When VMo2Se2Te4 (space group No. 156) is calculated with PBEsol, the magnetic moment is 0.11 μB per atom.
Measurements on unstrained IrSn2 (Fm-3m) find a volume of 21.22 Å³/atom (diffraction). We ran MS1 on IrSn2 (space group No. 225) (-0.75% biaxial strain in the (110) plane) and found that its volume is 21.1 Å³ per atom.
We ran PET-OMAD-S (machine-learned potential) on LaSi4C4 (space group No. 187) and found that its formation energy is 0.25 eV per atom.
When Hf5Te4 (space group No. 87) (+1% biaxial strain in the (001) plane) is calculated with LDA, the density of states within about 0.2 eV of the Fermi level is 0.544 states/eV per atom.